At the SevenNet-l3i5 (machine-learned potential) level, CsCl-type RuTi shows a formation energy of -0.8 eV/atom. Experiment gives it a formation enthalpy of -154 kJ/mol (by calorimetry).
According to GFN1-xTB (tight binding), ScTi3N4 (Pm-3m, No. 221) (-1% equibiaxial strain in (001)) has a volume of 9 Å³/atom.
At the r²SCAN level, PtNi3Ge2Si2 (Pm) (+1.5% biaxial strain in the (001) plane, other dimensions held) shows a density of states within about 0.2 eV of the Fermi level of 0.290 states/eV per atom.
According to PBE+D3(BJ), Ga2Al4As3Sb3 (Cm, No. 8) (-1.5% equibiaxial strain in (100)) has a calculated band gap of 0.4 eV.